Calculations on Sr2ScRuO6 [Fm-3m] with MACE-MPA-0 (machine-learned potential) (remark: not the ground state; without LO-TO splitting) yield a top zone-centre optical mode of 779 1/cm.
Calculations on MgLaCuP2 [P3m1] with GGA-PBEsol yield a cell volume per atom of 20.0 Å3/atom.
With HSE06 hybrid DFT, we obtain for NaLiSeO4 [F-43m] a ΔH_f of -1.31 eV atom⁻¹.
With r2SCAN meta-GGA, we obtain for SnCoGe [F-43m] a theoretical energy band gap of 0.00 eV.
As measured, unstrained InS (orthorhombic, Pnnm) has a band gap of 1.9 eV. With r²SCANh, we obtain for indium(II) sulfide (InS) [R-3m] (applied [11-20]–[0001] shear of +4.5%) a theoretical energy band gap of 1.79 eV.
Calculations on InAlO3 [R3m] (pressure: 6 GPa) with GGA-PBEsol yield a cell volume per atom of 10.6 Å3/atom.
With r2SCAN meta-GGA, we obtain for Ga4TeSe5 [P1] a ΔH_f of -0.64 eV atom⁻¹.
Calculations on InGaAl2N4 [P-42m] with DFT-LDA yield a cell volume per atom of 11.6 Å3/atom.
With vdW-DF3-opt1, we obtain for Ag2IrNiCu2Al2 [P-4m2] a DOS within ~0.2 eV of E_F of 0.361 states/eV per atom.
As measured, unstrained GeSe (gamma, hexagonal layered, P63mc) has a highest zone-centre phonon of 269 cm⁻¹ (Raman spectroscopy). Calculations on alpha-germanium monoselenide (+1% [010] uniaxial strain, lateral dimensions fixed) with rVV10 (remark: without LO-TO splitting) yield a top zone-centre optical mode of 209 1/cm.
Calculations on Mg2AuN [R3m] with HSE06 hybrid DFT yield a DOS within ~0.2 eV of E_F of 0.110 states/eV per atom.
Calculations on Nb3VMo4 [P4/mmm] with GGA-PBEsol yield a bulk modulus B_0 of 234 GPa.
Calculations on K2NiF4-type C2S (applied [001]–[100] shear of +4.5%) with B3PW91 yield a theoretical energy band gap of 6.42 eV.
With GGA-PBEsol, we obtain for MgPbCdO2ICl [Cm] a θ_D^el of 187.4 K.
Calculations on Y2PdAuAl4 [Amm2] with PET-OMat-S (machine-learned potential) yield a cell volume per atom of 19.3 Å3/atom.
With r2SCAN meta-GGA, we obtain for Ba3HfTiSnO9 [P3m1] an ε(0) of 38.3.